Computed values

formula; symmetry; case; theory; remark; result; observed
LuScSi2O7; #5; -; GGA-PBEsol; -; theoretical band-gap energy 4.76 eV; -
Zr8CN7; #12; uniaxial [100] strain of +3.6%; GGA-PBE; -; "density of electronic states g(E) within roughly 0.4 eV on either side of the Fermi level 0.312 states/eV per atom; ΔE vs. the undeformed cell 16.28 meV per atom; tension-positive uniaxial stress 11.99 GPa"; -
MgSiO3; R3c; -1.2% biaxial strain in the (0001) plane; GGA-PBE; without LO-TO splitting; highest Γ-point phonon frequency 827 1/cm; unstrained MgSiO3 (R-3): highest zone-centre phonon = 802 cm⁻¹ (powder, 293 K, Raman spectroscopy)
TaHf5; #189; -; LDA; -; density of electronic states g(E) within roughly 0.2 eV on either side of the Fermi level 1.218 states/eV per atom; -
Mg2CdZn3Se6; #156; +1% (11-20) biaxial strain, out-of-plane dimension fixed; GGA-PBEsol; -; theoretical band-gap energy 0.97 eV; -
marcasite-type iron diphosphide; -; +1.5% equibiaxial strain in (001); GGA-PBEsol; -; avg. in-plane stress (+ = tension) 7.618 GPa; -
CdFeOS; #160; uniaxial [0001] strain of -1.5%; PET-OMat-S (machine-learned potential); doubtful: it relaxed to a cell whose proportions differ from the given one's by over 8%; cell volume per atom 15.2 Å³/atom; -
HfCoSi; #216; -; GGA-PBEsol; -; "elastic stiffness coefficient c12 116.5 GPa; elastic stiffness coefficient c44 37.94 GPa; max. atomic spin moment m_s 0.418 Bohr magnetons; polycrystalline Poisson's ratio ν (Hill average) 0.364; longitudinal wave velocity of the polycrystalline aggregate 4.965 km s⁻¹; transverse wave speed c_T in a polycrystalline solid 2.299 km s⁻¹"; -
Bi4S3Te3; -; sheet, +3% uniaxial strain in its plane, at right angles to a shortest lattice vector, other dimensions held; GGA-PBE; doubtful; ionization energy 5.35 eV; -
InAl2; #139; at p = 4 GPa; LDA; doubtful; Fermi velocity averaged over the Fermi surface 11.79 10⁵ m/s; -
strontium lanthanum gallate (SrLaGaO4); #107; -; GGA-PBEsol; without LO-TO splitting; highest Γ-point phonon frequency 648 1/cm; SrLaGaO4 (alloy, I4/mmm): highest zone-centre phonon = 663.2 cm⁻¹ (300 K, infrared reflectance fit)
SnGeSi4N8; #6; -; GGA-PBEsol; doubtful; hole eff. mass (directional harmonic avg.) 1.562 m_e; -